Simulation summary

* Ba2LaTaO6 [R-3], +4.5% biaxial strain in the (0001) plane, other dimensions held: DFT (PBE) electron band mass 0.75 m0
* InGa5N6 [R3]: PBEsol+D3 electron band mass 0.14 m0
* SnSi7C8 [P3m1]: PET-OMAD-S (machine-learned potential) (remark: without LO-TO splitting) maximum zone-center phonon frequency (no LO-TO splitting) 900 cm-1
* CoNi3Al4 [R-3m]: DFT (PBEsol) DOS within ~0.2 eV of EF 0.487 states/eV per atom
* Ca2GaSbO6 [P4/mmm, No. 123]: DFT (PBE) ρ 4.971 g/cm3, average nearest-neighbor distance 2.082 Å, length of lattice vector a 3.922 Å, c-axis lattice parameter 7.985 Å, average nearest-neighbor distance at the 12-coordinate Ca site 2.805 Å
* SnSb2Se2Te2 [R-3m, No. 166]: DFT (PBEsol) ΔHf -0.14 eV per atom
* TaWCN [P4/mmm, No. 123]: PET-OMat-S (machine-learned potential) Voigt–Reuss–Hill shear modulus 120.0 GPa, Hill-averaged Young's modulus 320.6 GPa, elastic stiffness constant C11 450.5 GPa, elastic stiffness constant C12 325.7 GPa, elastic stiffness constant C13 180.2 GPa, elastic stiffness constant C33 662.6 GPa
* AgSbF2Br2 [Pmn21, No. 31]: PBE+D3(BJ) volume per atom 21.7 Å³/atom
* ZrTiO4 [P-4m2]: r2SCAN meta-GGA calculated VBM–CBM gap 2.78 eV [observed: ZrTiO4 (alloy, Pbcn): band gap 3.65 eV (diffuse reflectance at room temperature)]
* Ag2NiSn [Pm, No. 6], (001) in-plane biaxial strain of +1.5%: PW91 volume per atom 17.7 Å³/atom
* BaTe [Fm-3m], on the lattice of SrTe: GW (G0W0 from PBE) calculated direct band gap 2.605 eV
* PtNiGeSi [Pm]: DFT (PBE) volume per atom 14.7 Å³/atom
* YNbO4 [P-4m2, No. 115]: r2SCAN meta-GGA hole effective mass mh* harmonically averaged over directions 1.456 m0
* CaCeCuO4 [Aem2, No. 39], (001) in-plane biaxial strain of -0.5%: DFT-LDA DOS within ~0.4 eV of EF 0.363 states/eV per atom, E_strain 0.529 meV atom⁻¹, ⟨σ∥⟩ (tension positive) -1.173 GPa
* Ga3Al3P2As4 [P3m1, No. 156], [1-100], [0001] shear strain component = +3.38%: optB88-vdW hole effective mass mh* harmonically averaged over directions 0.210 m0
* Na2CO3 [C2/m]: PET-OMAD-S+D3(BJ) (machine-learned potential) volume per atom 11.0 Å³/atom [observed: volume 11.56 Å³/atom (295 K, diffraction)]
* Ti2SnO6 [C222, No. 21]: r2SCAN meta-GGA (remark: doubtful: it includes the strain energy of another functional's geometry) ΔHf -2.61 eV per atom
* ordered Hf0.5Zr0.5S2 [Cmmm, No. 65]: HSE06@PBE calculated VBM–CBM gap 1.32 eV
* ordered TiSe1.25Te0.75 [Pm, No. 6], with the lattice vectors of Mo4Se5Te3: r²SCAN+D3(BJ) average nearest-neighbor distance 2.558 Å, average nearest-neighbor distance at the 6-coordinate Ti site 2.608 Å
* PbMnI4 [R-3m], on the lattice of PbCdI4: DFT-LDA net magnetic moment μ 0.83 μ_B/atom
* Pb2TiRuO6 [I4/m, No. 87], -0.8% uniaxial deformation along [001]: DFT (PBEsol) net magnetic moment μ 0.20 μ_B/atom
* ordered W0.75Mo0.25Ge0.25Si1.75 [Cm, No. 8], (001) in-plane biaxial strain of -1.2%: PET-MAD-S 1.6 (machine-learned potential) E_strain 5.655 meV atom⁻¹, ⟨σ∥⟩ (tension positive) -5.725 GPa
* Cd2AsCl [P3m1, No. 156]: DFT (PBEsol) volume per atom 28.7 Å³/atom
* ordered Sc0.5In0.5N [P4/mmm, No. 123]: SevenNet-0 (machine-learned potential) frequency of the lowest Γ-point optical mode (negative values denote imaginary frequencies) 152.8 cm-1
* hexagonal VB2, +0.8% uniaxial deformation along [1-100]: DFT (PBE) length of lattice vector a 3.013 Å, c-axis lattice parameter 3.024 Å, ρ 5.090 g/cm3, average nearest-neighbor distance 1.922 Å, shortest B–neighbor distance in the first coordination shell 1.733 Å, distance from B to its farthest first-shell neighbor 1.741 Å [observed: unstrained VB2 (AlB2 type, P6/mmm): density 5.1 g/cm³ (X-ray density); unstrained VB2 (C32 (AlB2 type), P6/mmm): a = 2.998, c = 3.055 Å]
* CuGaO2 [P3m1, No. 156]: DFT (PBEsol) ΔHf -1.06 eV per atom
* Si3C [R3m, No. 160], -4.5% uniaxial deformation along [1-100]: Tersoff (force field) E_strain 14.46 meV atom⁻¹, uniaxial stress (+ tensile, − compressive) -7.125 GPa
* BiSbSeTe2 [Cm, No. 8], -1.6% uniaxial deformation along [100]: PET-MAD-S 1.6+D3(BJ) (machine-learned potential) E_strain 0.646 meV atom⁻¹, uniaxial stress (+ tensile, − compressive) -0.400 GPa
* BaPbSn2O6 [P4/mmm]: DFT (PBEsol) bulk modulus B0 157 GPa
* Mn6AlSnC2 [P4/mmm, No. 123]: DFT (PBEsol) ρ 7.545 g/cm3, average nearest-neighbor distance 2.056 Å, length of lattice vector a 5.376 Å, c-axis lattice parameter 3.802 Å, average nearest-neighbor distance at the 12-coordinate Al site 2.669 Å
* rock-salt SrSe, (001) in-plane biaxial strain of +3%: DFT-LDA (remark: doubtful) electron band mass 0.38 m0
* Na5CoSO2 [P4/mmm, No. 123], (001) in-plane biaxial strain of -1.5%: MACE-MPA-0 (machine-learned potential) volume per atom 19.1 Å³/atom [observed: unstrained Na5CoSO2 (P4/mmm): volume 18.92 Å³/atom (diffraction)]